DFT results

cubic Laves phase Rh₂Sm / PBEsol / cell length a: 7.498 Å [experiment: a = 7.54 Å (diffraction)]
D03 GaFe₃ (space group Fm3̄m, No. 225) / BEEF-vdW (remark: from a calculation that gave no moduli) / C11: 102 GPa / C12: 150 GPa / C13: 150 GPa / C33: 102 GPa / C44: 111 GPa / C66: 111 GPa